First-principles data

## (10-11)-oriented hexagonal Ca5Pb3 surface [P63/mcm, no. 193], film thickness 10.4 Å
HSE12s results
ionization potential: 2.93 eV

## monoclinic ZrSnS3Se [Cm, no. 8], sheet, thickness 1 layer
LDA results
remark: doubtful: the smearing may have much effect on the result
ionization potential: 6.48 eV

## (100)-oriented tetragonal Cd2HgS2Te surface [I-4m2, no. 119], film thickness 8.6 Å
HSE06 results
ionization potential: 5.78 eV

## diamond (C), (111)-oriented surface, 8.2 Å slab, dangling bonds saturated with H
PBEsol results
ionization potential: 3.67 eV

## anatase TiO2 [I41/amd], (101) surface, 14.0 Å film
HSE12s results
ionization potential: 8.79 eV
experiment: ionisation energy = 8.07 eV ((101) face, photoelectron spectroscopy)

## Sr2Zn3O5, (010) film, roughly 8 angstroms thick, using the ordered phase's crystallographic axes
r2SCAN results
ionization potential: 4.52 eV

## CuPt-ordered Ga2PAs [R3m], (11-20) surface, 3.9 Å film
r2SCAN results
ionization potential: 5.65 eV

## (110)-oriented orthorhombic Sn2OFBr surface [Cmme, no. 67], film thickness 10.3 Å
PBEsol results
ionization potential: 5.31 eV

## monoclinic ZrS3 [P21/m, no. 11], sheet, 2 ML
r²SCAN+D3(BJ)-ATM results
ionization potential: 6.29 eV

## quartz (SiO2) [P3221, no. 154], (0001)-oriented surface, film thickness 9.1 Å
HSE06@PBE results
ionization potential: 9.74 eV
experiment: SiO2 (amorphous): ionisation energy = 9.4 eV

## (11-20)-oriented trigonal Cs2SiH6 surface [P-3m1, no. 164], film thickness 11.5 Å
SCAN results
ionization potential: 3.90 eV

## (100)-oriented orthorhombic Hg3STe2 surface [Imm2, no. 44], film thickness 4.5 Å
PBEsol results
ionization potential: 5.17 eV

## CaOBr, sheet
SG4 results
ionization potential: 7.19 eV

## NiO2, sheet
HSE06 results
ionization potential: 9.86 eV

## monoclinic Sb4STe5 [C2/m, no. 12], sheet, 2 ML
rVV10 results
ionization potential: 5.01 eV

## (11-20)-oriented trigonal CsSrBiBr6 surface [P312, no. 149], film thickness 3.8 Å
PBEsol results
ionization potential: 6.31 eV

## (100)-oriented orthorhombic ZnAlNO surface [Pca21, no. 29], film thickness 13.7 Å
HSEsol results
ionization potential: 6.25 eV

## (110)-oriented orthorhombic SrScAgSSe2 surface [Cmcm, no. 63], film thickness 11.5 Å
MS1 results
ionization potential: 4.92 eV

## (11-20)-oriented trigonal In2GaNSb2 surface [P3m1, no. 156], film thickness 4.1 Å
sX-LDA results
remark: doubtful: this k-mesh is coarse for a metal
ionization potential: 5.57 eV

## (010)-oriented monoclinic CdZnS2 surface [Cm, no. 8], film thickness 3.9 Å
PBEsol+D3 results
ionization potential: 6.14 eV

## (110)-oriented tetragonal BeCdSe2 surface [I-42d, no. 122], film thickness 8.0 Å
vdW-DF-cx results
ionization potential: 5.99 eV

## (100)-oriented monoclinic RbKSb2S4 surface [C2, no. 5], film thickness 19.0 Å
TASK results
ionization potential: 4.85 eV

## (100)-oriented tetragonal Cs2SnBr4I2 surface [I4/mmm, no. 139], film thickness 11.9 Å
HSE06 results
ionization potential: 6.99 eV

## (11-20)-oriented trigonal BeCdSSe surface [P3m1, no. 156], film thickness 13.3 Å
mTASK results
ionization potential: 5.34 eV